- Cd2Mn2SSe3 (P1): DFT-r2SCAN E_form -0.9 eV per atom
- CoPt3 (C2/m), spins parallel: DFT-r2SCAN net magnetization 0.8 μB/atom; vs experimental value: Co0.25Pt0.75 (Pm-3m): saturation moment per atom 0.7 μB
- LaZnAl2Sn (I4mm): r²SCAN+D3(BJ) N(E) within ~0.2 eV of E_F 0.514 states/eV per atom
- YSc2Ga2N5 (R3m): DFT-r2SCAN E_form -1.3 eV per atom
- YSc2InN4 (Pmmm): optB88-vdW calculated electronic band gap 0.7 eV
- ScO2 (C2/m): DFT-r2SCAN atomic volume 11 Å³/atom
- IrRhNi2Al4 (R-3m): DFT-PBEsol (remark: without LO-TO splitting) highest-frequency Γ mode without LO–TO splitting 342 cm⁻¹
- Nb4VRh5 (P4/mmm): DFT-r2SCAN a 2.831 Å, cell parameter along the c axis 18.97 Å, calculated density 10.24 g cm⁻³, average nearest-neighbor distance ⟨d_NN⟩ 2.728 Å
- Pt5Cu2Al7 (Cmmm), -2.4% biaxial strain in the (001) plane: PET-OMat-S (machine-learned potential) atomic volume 14 Å³/atom
- La3In3Se2S4 (P1): DFT (LDA) calculated electronic band gap 1.0 eV
- chalcopyrite CdSnAs2 (I-42d): DFT-HSE06 E_form -0.2 eV per atom; vs experimental value: formation enthalpy -60.7 kJ/mol
- FeSeO4 (Cmcm): CHGNet 0.3.0 (machine-learned potential) (remark: not the ground state; doubtful: it relaxed to a cell whose proportions differ from the given one's by over 8%) bulk modulus B_0 63 GPa
- Ca3In2O6 (I4/mmm), at 3 GPa: DFT-r2SCAN change in cell volume -2.463 %
- ordered Sr0.75Ca0.25Ag2 (C2), at 2 GPa: DFT-PBEsol N(E) within ~0.4 eV of E_F 0.384 states/eV per atom
- double perovskite NaBa2O6I: DFT-HSE06 (remark: doubtful) hole effective mass m_h* harmonically averaged over directions 1.923 m_0
- ordered In0.5Ga0.5N (Pmc2_1): DFT (LDA) atomic volume 13 Å³/atom
- Pb2NbIrO6 (Fm-3m): BLYP wavenumber of the lowest-lying optical phonon at the Brillouin zone centre (negative if imaginary) -129.5 cm⁻¹
- Sr2Pd2TeSeO12 (C2): DFT-r2SCAN atomic volume 14 Å³/atom
- Hf2TiCrN4 (Pmm2), -1.6% biaxial strain in the (100) plane: DFT (LDA) N(E) within ~0.2 eV of E_F 0.405 states/eV per atom, near-E_F spin polarization 3.53 %, largest on-site spin moment 1.654 Bohr magnetons
- HfTaNbWSi2 (Ama2): DFT-r2SCAN calculated density 11.84 g cm⁻³, average nearest-neighbor distance ⟨d_NN⟩ 2.603 Å, a 5.077 Å, length of lattice vector b 8.750 Å, cell parameter along the c axis 8.745 Å
- C22H10Cl4N2 (P-1), at 2 GPa: SOGGA (remark: doubtful) hole effective mass m_h* harmonically averaged over directions 1.683 m_0
- Hg6TeS3Se2, free-standing 2D crystal, +0.8% biaxial strain in its plane: HSE06@PBE (remark: doubtful) CBM depth below vacuum 4.7 eV
- Sn8Pb (I4/mmm): SOGGA atomic volume 26 Å³/atom
- Mo2CrN (P6_3/mmc): DFT-PBEsol E_form 0.1 eV per atom
- HgCr2O4 (I4_1/amd), -1% biaxial strain in the (100) plane: DFT-PBEsol largest on-site spin moment 2.315 Bohr magnetons, total energy per atom referenced to zero strain 1.552 meV per atom, ⟨σ_∥⟩ (tension positive) -2.169 GPa; vs experimental value: HgCr2O4 (Fd-3m): ordered moment 1.74 μB (for Cr, assuming a single magnetic phase, at a low temperature, by neutron diffraction, on a polycrystal)
- Al2STe2 (Imm2): DFT-r2SCAN atomic volume 30 Å³/atom
- MgZn6Se5Te2 (R3m): DFT-HSE06 calculated electronic band gap 1.2 eV
- tetragonal BaMoO4, +3% biaxial strain in the (001) plane, other dimensions held: DFT-PBEsol total energy per atom referenced to zero strain 12.06 meV per atom, ⟨σ_∥⟩ (tension positive) 3.792 GPa
- CaZrN2 (I-42d): DFT (LDA) calculated min. direct gap 2.530 eV
- α-WB (I4_1/amd): DFT-r2SCAN atomic volume 10 Å³/atom; vs experimental value: volume 10.27 Å³/atom (diffraction)
- Sc2Co3Fe (P6_3/mmc): DFT-r2SCAN net magnetization 1.0 μB/atom
- ScGe2BiTe5 (P3m1), -2% biaxial strain in the (0001) plane: r²SCAN+rVV10 a 4.146 Å, cell parameter along the c axis 17.49 Å, calculated density 6.615 g cm⁻³, average nearest-neighbor distance ⟨d_NN⟩ 2.920 Å, shortest Bi–neighbor distance in the first coordination shell 2.995 Å, longest Bi bond length in the first coordination shell 3.320 Å